GGA-PBEsol predicts that Cu2FeGeS4 (I-42m) has a volume of 18 A^3/atom. Measurements on it find a volume of 18.63 Å³/atom (diffraction). RPBE gives B1 sodium hydride a volume of 15 A^3/atom. In the lab, it shows a volume of 14.53 Å³/atom (diffraction). SevenNet-0 (machine-learned potential) gives MgZnGe2O6 (R3) (-0.8% uniaxial strain along [0001]) a volume of 10 A^3/atom. GGA-PBEsol predicts that tungsten triselenide (WSe3) (Pm-3m) has a volume of 29 A^3/atom. GGA-PBE predicts that trititanium aluminide (Ti3Al) (I4/mmm) has a volume of 17 A^3/atom. In the lab, Ti3Al (P63/mmc) shows a volume of 16.72 Å³/atom (300 K, diffraction). GGA-PBE predicts that BiO6Pb2Ta (Pmm2) has a volume of 18 A^3/atom. rev-vdW-DF2 gives Ga4SSe3 (P3m1) a volume of 24 A^3/atom. r2SCAN meta-GGA gives AsLiMn (P4/nmm) a volume of 18 A^3/atom. Measurements on it find a volume of 18.72 Å³/atom (diffraction). optB88-vdW predicts that As2PTlZn3 (P-6m2) ((0001) in-plane biaxial strain of +0.5%) has a volume of 23 A^3/atom. GGA-PBE predicts that C5Hf2Mo2Nb (I4/mmm) has a volume of 11 A^3/atom. r2SCAN meta-GGA predicts that copper (Cu) has a volume of 11 A^3/atom. In the lab, it shows a volume of 11.81 Å³/atom (diffraction). SevenNet-0 (machine-learned potential) predicts that O6PbRuSr2 (P4/mmm) has a volume of 15 A^3/atom.